C18H14Cl4N2O6 (P-1): theory against experiment

Volume: expt.: 11.39 Å³/atom (296 K, diffraction) | calculated: r2SCAN+rVV10 10.77 Å³/atom